Simulation summary

[r²SCAN] AlAuCuZr (P6_3mc): average volume per atom = 16.9 Å^3/atom
[r²SCAN+rVV10] zinc tetrafluoroborate (C2/c): average volume per atom = 11.4 Å^3/atom
[r²SCAN] Sc2MnS4 (C2/m): average volume per atom = 20.2 Å^3/atom [measured: Sc2MnS4 (Fd-3m): volume 21.30 Å³/atom (diffraction)]
[r²SCAN] RuSm6O12 (R-3): average volume per atom = 14.4 Å^3/atom
[r²SCAN+U] HfCoCa2O6 (P2_1/c): average volume per atom = 11.3 Å^3/atom
[r²SCAN+rVV10] C9H14Br5Cu2N (P-1): average volume per atom = 12.9 Å^3/atom
[r²SCAN] AlPt6Ta (P4/mmm): average volume per atom = 15.2 Å^3/atom
[r²SCAN+U] Pd4Ni3SrO12 (Im-3): average volume per atom = 10.6 Å^3/atom
[r²SCAN+rVV10] NpBiCl6 (R-3): average volume per atom = 29.3 Å^3/atom
[r²SCAN] CoY6As2 (Imm2): average volume per atom = 24.8 Å^3/atom
[r²SCAN] PtCaH6 (R-3m): average volume per atom = 9.3 Å^3/atom
[r²SCAN] copper diphosphide (Pna2_1): average volume per atom = 17.7 Å^3/atom [measured: CuP2 (P21/c): volume 16.14 Å³/atom (diffraction)]
[r²SCAN] Zr2VGe2 (P4/mbm): average volume per atom = 17.9 Å^3/atom
[r²SCAN] PdRuYSi2 (I-4m2): average volume per atom = 16.5 Å^3/atom
[r²SCAN+rVV10] EuTlBr3 (Cmcm): average volume per atom = 33.9 Å^3/atom
[r²SCAN] Al9Rh8Ti13 (R3m): average volume per atom = 15.4 Å^3/atom